DFT results

1. TaW$_2$B$_6$ (space group R-3m), -1% uniaxial strain along [11-20]: GGA-PBEsol average DOS within approximately ±0.2 eV of the Fermi level 0.303 states/eV per atom, strain energy 1.362 meV per atom, σ (uniaxial, tension positive) -5.119 GPa
2. Rb2TlI3 (space group Immm): TASK (remark: doubtful) m$_e$* 0.53 mₑ
3. Rb$_2$PbCd$_2$S$_4$ (space group C2/m): HISS (remark: without LO-TO splitting) maximum zone-center phonon frequency (no LO-TO splitting) 303 cm-1
4. ordered Hg$_{0.75}$Mg$_{0.25}$Se$_{0.25}$Te$_{0.75}$ (space group Pmm2): r²SCAN (remark: without LO-TO splitting) maximum zone-center phonon frequency (no LO-TO splitting) 253 cm-1
5. RbZnScBr6 (space group P312): HSE frequency of the lowest Γ-point optical mode (negative values denote imaginary frequencies) 41.51 cm-1
6. SnSTe (space group I212121), -2% uniaxial strain along [100]: SevenNet-l3i5+D3(BJ) (machine-learned potential) (remark: doubtful: it relaxed to a cell whose proportions differ from the given one's by over 8%; without LO-TO splitting) maximum zone-center phonon frequency (no LO-TO splitting) 294 cm-1
7. ordered ZrTa$_{0.5}$Nb$_{2.5}$Se$_6$ (space group P1): SCAN+rVV10 (remark: doubtful: it includes the strain energy of another functional's geometry) formation energy -0.96 eV atom⁻¹
8. Al$_2$NP (space group Pmn2$_1$): GGA-PBEsol formation energy -0.79 eV atom⁻¹
9. KNaCaSn (space group F-43m): B1WC computed E$_{gap}$ 1.40 eV
10. Pt3RhCu2Al6 (space group I4mm), +2% biaxial strain in the (001) plane: r²SCAN average DOS within approximately ±0.4 eV of the Fermi level 0.339 states/eV per atom, mean biaxial stress (tension positive) 4.002 GPa
11. ordered HgS$_{0.4}$Se$_{0.2}$Te$_{0.4}$ (space group R3m): PET-OMat-S (machine-learned potential) c$_{44}$ 12.61 GPa, Poisson's ratio (Hill) 0.341, longitudinal acoustic velocity (polycrystalline average) 2.808 km/s, shear sound speed (polycrystalline) 1.381 km/s, Debye temperature from elastic constants 146.0 K
12. Ni4N (space group Pm-3m): r²SCAN mean atomic volume 10.1 A^3/atom
13. tetragonal BeHgZn2S4 (space group I-42m): HSE mean atomic volume 19.5 A^3/atom
14. AlHBr (space group C2/m), on the lattice of InHBr: r²SCAN (remark: doubtful: it relaxed to a cell whose proportions differ from the given one's by over 8%; without LO-TO splitting) maximum zone-center phonon frequency (no LO-TO splitting) 4388 cm-1
15. Ag$_2$CdSnS$_2$Se$_2$ (space group Fmm2): HSE formation energy -0.44 eV atom⁻¹
16. In2GaAlP4 (space group Pmm2): DFT-LDA formation energy -0.35 eV atom⁻¹
17. HfZrCu2 (space group P4mm): r2SCAN+SOC mean atomic volume 17.0 A^3/atom
18. Cs$_2$SCl$_4$IBr (space group I4mm): GGA-PBEsol incompressibility 11 GPa
19. Ca$_4$Au$_4$BiSb$_3$ (space group P-43m): SevenNet-0 (machine-learned potential) longitudinal acoustic velocity (polycrystalline average) 3.026 km/s, shear sound speed (polycrystalline) 1.353 km/s, Debye temperature from elastic constants 151.3 K
20. ordered Mg$_{0.5}$Zn$_{0.5}$S$_{0.5}$Se$_{0.5}$ (space group R3m), -2.4% biaxial strain in the (10-10) plane, other dimensions held: r²SCAN mean nearest-neighbour distance 2.358 Å, shortest Zn–neighbor distance in the first coordination shell 2.305 Å, maximum distance from Zn to its first-shell neighbors 2.430 Å
21. In$_2$Au$_4$SbBi (space group Fmmm): PET-OMat-S (machine-learned potential) (remark: without LO-TO splitting) maximum zone-center phonon frequency (no LO-TO splitting) 126 cm-1
22. NiWO$_4$ (nickel tungstate) (space group P2/c): MACE-MPA-0 (machine-learned potential) (remark: not the ground state) mean atomic volume 11.3 A^3/atom; vs measured: volume 10.65 Å³/atom (diffraction)
23. YAgNi (space group Imma): GGA-PBEsol formation energy -0.24 eV atom⁻¹
24. CaAuSi (space group P-6m2): HSEsol (remark: doubtful: it relaxed to a cell whose proportions differ from the given one's by over 8%) mean atomic volume 19.9 A^3/atom
25. Ta$_2$Nb$_4$Mo$_3$W$_3$ (space group I4/mmm): PET-OMAD-S (machine-learned potential) incompressibility 214 GPa
26. HfTaNb$_2$Ge$_2$ (space group I4mm): r²SCAN mean atomic volume 17.7 A^3/atom
27. In2Al3As2Sb3 (space group Imm2): PET-MAD-S 1.6 (machine-learned potential) incompressibility 53 GPa
28. B$_2$Al$_2$P$_3$As (space group P3m1): PET-OMat-S (machine-learned potential) frequency of the lowest Γ-point optical mode (negative values denote imaginary frequencies) 89.91 cm-1
29. LaYCu$_2$O$_6$ (space group R32): WC formation energy -2.04 eV atom⁻¹
30. InGa3PSb3 (space group P3m1), -1% uniaxial strain along [0001]: rVV10+SOC strain energy 0.869 meV per atom, σ (uniaxial, tension positive) -0.941 GPa
31. delta′-dititanium nitride, +2% biaxial strain in the (001) plane, other dimensions held: PET-OMat-S (machine-learned potential) (remark: without LO-TO splitting) maximum zone-center phonon frequency (no LO-TO splitting) 599 cm-1
32. ScAl$_2$CNO (space group R-3m): evGW@r2SCAN computed E$_{gap}$ 1.74 eV